Simulation summary

We ran DFT-LDA on TiMnRh2 (P4/mmm) (remark: not the ground state; doubtful: it relaxed to a cell whose proportions differ from the given one's by over 8%) and found that its energy of formation is -0.44 eV per atom.
We ran PET-OMAD-S (machine-learned potential) on IrRh6Cd (P4/mmm) and found that its volume is 14.1 Å³ per atom.
We ran HSE06+D3 on TaScS4 (P2/m, no. 10) and found that its shortest distance from Ta to its first shell of neighbours is 2.411 Å and its longest distance from Ta to its first shell of neighbours is 2.464 Å.
We ran HSE on AlSiO3 (P-31m, no. 162) and found that its calculated band gap is 6.82 eV.
When Mn2InYO7 (Imma, no. 74) is calculated with BLYP (remark: doubtful: it includes the strain energy of another functional's geometry), the energy of formation is -2.26 eV per atom.
When α-Y2Si2O7 is calculated with GGA-PBEsol, the volume is 11.8 Å³ per atom. In experiments on it, the volume is 11.89 Å³/atom (diffraction).
We ran r²SCAN on IrTa2 (I4/mmm, no. 139) (under uniaxial strain of +2% in the [001] direction) and found that its volume is 16.9 Å³ per atom.
We ran rev-vdW-DF2 on CdI2-type SiS2 (+6.75% [0001]/[11-20] shear strain) (remark: doubtful) and found that its mean electron mass is 0.38 electron masses.
We ran GGA-PBEsol on CaCsSbCl6 (P312, no. 149) (remark: without LO-TO splitting) and found that its top optical phonon is 258 cm⁻¹.
We ran rev-vdW-DF2 on ZrSn2S6 (P-31c) and found that its volume is 23.2 Å³ per atom.
We ran r²SCAN on Co9TiTa2 (R3m, no. 160) and found that its density of states within about 0.4 eV of the Fermi level is 0.998 states/eV per atom.
We ran GGA-PBEsol on Cd3Pb2S3Se2 (R3m, no. 160) and found that its mean electron mass is 0.21 electron masses.
We ran r²SCAN on PbBa2GeO6 (P4/mmm, no. 123) and found that its volume is 14.2 Å³ per atom.
We ran r²SCAN on AlPd2Y (P63/mmc, no. 194) ((0001) plane strained biaxially by -1%) and found that its density of states within about 0.2 eV of the Fermi level is 0.545 states/eV per atom, its energy relative to the unstrained cell is 2.255 meV/atom and its mean in-plane stress, positive in tension is -1.846 GPa.
When ordered Ba0.5Sr0.5PtSn3 (Amm2, no. 38) is calculated with HSE, the volume is 26.5 Å³ per atom.
We ran vdW-DF-cx on Y3Li2SrS6 (C2/m, no. 12) and found that its density of states within about 0.4 eV of the Fermi level is 0.225 states/eV per atom.
When Y7In2Se3 (C2/m) (+3% biaxial strain in the (001) plane) is calculated with r²SCAN, the energy relative to the unstrained cell is 12.62 meV/atom and the mean in-plane stress, positive in tension is 2.376 GPa.
When Cd2Mg5Ba (Immm, no. 71) is calculated with GGA-PBEsol, the calculated band gap is 0.00 eV.
When SeTe (C2/m, no. 12) ((001) plane strained biaxially by -2%) is calculated with rev-vdW-DF2, the density of states within about 0.2 eV of the Fermi level is 0.288 states/eV per atom, the mean Fermi velocity is 8.035 10⁵ m/s, the energy relative to the unstrained cell is 3.822 meV/atom and the mean in-plane stress, positive in tension is -1.120 GPa.
We ran HSE on Mg3Zn3Se5Te (C2/m, no. 12) and found that its calculated smallest direct gap is 0.544 eV.
When MoWNbS6 (P3m1, no. 156) is calculated with r²SCAN+rVV10, the energy of formation is -1.10 eV per atom.
We ran r²SCAN on BiSc2Y2S3 (Cmmm, no. 65) and found that its density is 5.433 g/cm³, its mean distance to the nearest neighbour is 2.712 Å, its lattice constant a is 7.885 Å, its lattice constant b is 11.38 Å, its lattice constant c is 3.902 Å and its mean distance from the S site to its 6 nearest neighbours is 2.746 Å.
We ran DFT-LDA on NiCs2F4 (I4/mmm, no. 139) (remark: doubtful: it includes the strain energy of another functional's geometry) and found that its energy of formation is -2.45 eV per atom.
We ran r²SCAN on PtCoMnMg (F-43m, no. 216) and found that its volume is 14.2 Å³ per atom.
We ran PBEsol+DMFT on MnCu2AgSe4 (Fmm2, no. 42) and found that its largest lasting moment of a d shell in the paramagnet is 3.483 μB and its largest instantaneous moment of a d shell is 3.716 μB.
We ran HSE on Al5GaInSb7 (R3m, no. 160) and found that its calculated smallest direct gap is 0.968 eV.
When C2HCl5 (Pnma, no. 62) is calculated with DFT-LDA, the mean electron mass is 2.12 electron masses.
We ran HSE on Ti2RuO6 (P312, no. 149) ((0001) plane strained biaxially by +1.5%) and found that its net moment is 0.22 μB per atom.
When AuAs3O6 (P2/m, no. 10) is calculated with r²SCAN (remark: doubtful: the gap is so narrow that the bands may be inverted), the hole mass (harmonic mean over directions) is 1.482 m_e.
We ran PET-OMat-S (machine-learned potential) on LiKRbP (P63mc, no. 186) (remark: doubtful: it relaxed to a cell whose proportions differ from the given one's by over 8%) and found that its energy of formation is -0.31 eV per atom.
We ran MS-B86bl on TaAg2LiSe4 (P-42m, no. 111) and found that its energy of formation is -0.63 eV per atom.
We ran optPBE-vdW on C11H20N2O3 (P1, no. 1) and found that its calculated smallest direct gap is 4.750 eV.